Simulation summary

Task: estimate the HSE06+D3 result for N (nitrogen) in Immm, #71 (at 3 GPa).
Answer: longest center-to-vertex distance in the N coordination polyhedron 1.101 Å and relative change in volume ΔV/V0 -26.31 %

Task: estimate the PET-OMat-S (machine-learned potential) result for MgZrAg in P4/nmm, #129 (remark: without LO-TO splitting).
Answer: top zone-centre optical mode 227 1/cm

Q: What does HSE06 hybrid DFT give for Pb4PSbBr2 in P2/m (remark: doubtful: it includes the strain energy of another functional's geometry)?
A: The enthalpy of formation is -0.4 eV per atom.

Task: estimate the DFT-LDA result for InGaSSe in P3m1, #156.
Answer: enthalpy of formation -0.6 eV per atom

Q: What does SevenNet-l3i5 (machine-learned potential) give for Hf4Ir3Au in Pm, #6?
A: The Hill-averaged shear modulus GH is 21.15 GPa, the Hill-averaged Young's modulus is 60.30 GPa, the isotropic Poisson ratio (VRH) is 0.425, the longitudinal wave velocity of the polycrystalline aggregate is 3.131 km/s, the polycrystalline transverse sound velocity is 1.127 km/s and the Debye temperature derived from elastic moduli is 144.0 K.

Q: What does r2SCAN meta-GGA give for LaAlF6 in Fm-3m, #225 (-2% uniaxial strain along [110])?
A: The mean atomic volume is 18 Å³ per atom.

Task: estimate the DFT (PBEsol) result for CaInCl3 in R3m.
Answer: elastic stiffness constant C33 27.47 GPa, elastic stiffness constant C44 14.77 GPa, isotropic Poisson ratio (VRH) 0.307, longitudinal wave velocity of the polycrystalline aggregate 3.505 km/s, polycrystalline transverse sound velocity 1.849 km/s and Debye temperature derived from elastic moduli 196.5 K

Task: estimate the r2SCAN meta-GGA result for Hg3Mg5S7Se in P3m1, #156 (+1% biaxial strain in the (0001) plane).
Answer: mean atomic volume 25 Å³ per atom

Task: estimate the DFT-LDA result for C10H4Cl2N2S in P-1, #2 (remark: doubtful).
Answer: effective mass of electrons 3.25 m₀

Q: What does DFT-LDA give for LaRuCrSi2 in I-4m2, #119?
A: The density of states within about 0.2 eV of the Fermi energy is 0.516 states/eV per atom, the spin polarization P close to the Fermi level is 32.22 %, the maximum local spin moment is 1.881 μ_B, the magnetocrystalline anisotropy energy (MAE, easy axis positive) is 0.014 meV/atom, the K_MCA (> 0 for an easy axis) is 0.130 MJ/m³ and the orbital moment of the most magnetic element is 0.017 μ_B.

Task: estimate the r2SCAN meta-GGA result for IrPt4Ni3 in I4/mmm, #139.
Answer: mean atomic volume 14 Å³ per atom

Q: What does DFT (PBEsol) give for B4As3P in P-43m?
A: The Hill-averaged shear modulus GH is 135.3 GPa, the Hill-averaged Young's modulus is 311.0 GPa, the elastic stiffness constant C11 is 292.2 GPa, the elastic stiffness constant C12 is 75.62 GPa and the elastic stiffness constant C44 is 157.0 GPa.

Task: estimate the r2SCAN meta-GGA result for AgCrF5 in Immm (no spin) (remark: doubtful: the average over energy may be far from the value at the Fermi level itself, and can even change the other way).
Answer: density of states within about 0.4 eV of the Fermi energy 1.025 states/eV per atom

Experiment gives GaS (P63/mmc) a volume of 21.57 Å³/atom (diffraction).
Q: What does r2SCAN+D3(BJ) give for GaS (gallium(II) sulfide) in R-3m, #166?
A: The mean atomic volume is 22 Å³ per atom.

Task: estimate the r2SCAN meta-GGA result for Cu5WSi4 in P4/mmm.
Answer: mean atomic volume 13 Å³ per atom

Q: What does HSE06 hybrid DFT give for Rb3KHg2Pb2 in Pm, #6?
A: The calculated lowest direct bandgap is 0.659 eV.

Task: estimate the r2SCANh result for SrTi3O7 in P21/m, #11 (-2% uniaxial strain along [100]).
Answer: calculated lowest direct bandgap 4.048 eV

Task: estimate the PET-MAD-S 1.6 (machine-learned potential) result for Rh4CuAl3 in R-3m, #166.
Answer: mean atomic volume 13 Å³ per atom

Q: What does PET-MAD-S 1.6 (machine-learned potential) give for PtCu3 in P4/nmm, #129 (+2.4% biaxial strain in the (001) plane, other dimensions held)?
A: The strain-induced change in total energy is 14.96 meV/atom and the mean biaxial stress (tension positive) is 7.446 GPa.

Q: What does r2SCAN meta-GGA give for Fe2PtPdNi2 in P4/mmm?
A: The mean atomic volume is 13 Å³ per atom.

Task: estimate the HSE06+D3 result for Si2H6Cl5SeTa in Cmc21, #36.
Answer: calculated lowest direct bandgap 3.654 eV

Task: estimate the EAM (force field) result for Ti2CoAl3 in P63/mmc, #194 (remark: doubtful: it relaxed to a cell whose proportions differ from the given one's by over 8%).
Answer: lowest zone-center optical phonon frequency (negative if imaginary) -60.74 1/cm

Task: estimate the r2SCAN meta-GGA result for Y2ZnHfO6 in C2/m, #12.
Answer: effective mass of electrons 0.63 m₀

Measurements on unstrained AlAs (F-43m) find a density of 3.79 g/cm³ (298 K).
Task: estimate the r2SCAN meta-GGA result for NiAs-type AlAs in P63/mmc (-2% uniaxial strain along [0001]).
Answer: cell length a 3.778 Å, unit-cell parameter c 5.784 Å, calculated density 4.733 g/cm3, mean nearest-neighbour distance 2.617 Å, shortest Al–X distance (X in the first shell) 2.617 Å and longest center-to-vertex distance in the Al coordination polyhedron 2.617 Å